DFT results

[PBE] monoclinic CaV2O6 (space group C2/m) (remark: it relaxed far from the starting structure): heat of formation = -2.6 eV per atom; vs experiment: formation enthalpy -2329 kJ/mol (298 K, Kubaschewski's thermochemical tables)
[BEEF-vdW] monoclinic GeP (space group C2/m): a = 16.841 Å, unit-cell edge length b = 3.675 Å, unit cell dimension c = 9.825 Å, lattice angle β = 107.76 deg; vs experiment: a = 15.195, b = 3.634, c = 9.194 Å (single crystal, single-crystal X-ray diffraction, on the paper's own axes)
[LAK] orthorhombic BiPS4 (space group Ibca): a = 11.315 Å, unit-cell edge length b = 10.801 Å, unit cell dimension c = 20.456 Å; vs experiment: a = 10.601, b = 11.112, c = 19.661 Å (diffraction, on the paper's own axes)
[BLYP] triclinic ZnMoO4 (space group P-1): static k value = 10; vs experiment: static permittivity 8.67 (ceramic, microwave frequency)
[r2SCANh] tetragonal KO2: calculated E_g^dir = 1.71 eV
[PBEsol] α-AgGaO2: heat of formation = -1.3 eV per atom
[r2SCAN+rVV10 with independent particles and r2SCAN+rVV10's gap] 1T-ZrS2 (space group P-3m1), on the r2SCAN+rVV10 structure (remark: at long wavelengths): refractive index (RI) = 3.02, Δn = 0.442; vs experiment: refractive index 1.74 (along c)
[r2SCANh] rhombohedral Na3Sn2ClF6 (space group R-3c), r²SCAN-relaxed geometry: calculated E_g^dir = 4.50 eV
[optB88-vdW] EuGa2Se4 (space group Fddd): V/N = 27 Å³ per atom; vs experiment: volume 26.18 Å³/atom (diffraction)
[r2SCANh] monoclinic Pb7O4(BO3)Br3 (space group C2/c): calculated E_g = 2.9 eV
[RPBE] rock-salt NbC (space group Fm-3m): G_iso = 199 GPa, tensile modulus (isotropic) = 486 GPa, polycrystalline Poisson's ratio ν = 0.221, elastic constant C11 = 634 GPa, elastic constant C12 = 119 GPa, elastic constant C13 = 119 GPa; vs experiment: shear modulus 188 GPa (B1, 300 K), Young's modulus 455 GPa (nanoindentation), Poisson's ratio 0.22 (cubic, 293 K), C11 620 GPa (rock salt, single crystal), C12 200 GPa (rock salt, single crystal)
[optB88-vdW] tetragonal spinel Mn3O4 (remark: in its own antiferromagnetic order): net spin moment = 0.0 μB per atom; vs experiment: saturation moment per atom 0.264 μB (body-centred tetragonal, 0 K)
[r²SCAN] La2Hf2O7 pyrochlore (remark: the highest of several): ω_LO(Γ) = 763 cm⁻¹
[revPBE+D3] Heusler Rh2CuSn (space group Fm-3m): a = 6.107 Å; vs experiment: a = 6.146 Å (Heusler)
[HSE06] IrSb3 (space group Im-3): characteristic Debye temperature Θ = 316 K; vs experiment: Debye temperature 303 K (skutterudite)
[HSE06] orthorhombic BaZnF4 (space group Cmc21): a = 4.187 Å, unit-cell edge length b = 14.796 Å, unit cell dimension c = 5.899 Å; vs experiment: a = 4.191, b = 14.513, c = 5.835 Å (10 K, synchrotron powder diffraction, on the paper's own axes)